Task: estimate the PBEsol result for cubic trilithium antimonide.
Answer: lowest optical-branch frequency at the BZ center (negative for an imaginary mode) 178.4 cm-1, mean clamped-ion dielectric constant 10.00, zero-frequency electronic refractive index (directional average) 3.163 and extraordinary minus ordinary refractive index 0.000

Q: What does PBEsol give for VNb2C (#194) (remark: not the ground state)?
A: The formation energy per atom is -0.17 eV atom⁻¹.

Q: What does r²SCAN give for fluorite-type AuGa2?
A: The ρ(300 K) is 10.2 uOhm cm.
As measured, it has a resistivity of 12.9 μΩ cm (293 K, quoted from Jan and Pearson).

Q: What does PBEsol give for TaV3 (#225)?
A: The volume is 14.2 Å³ per atom.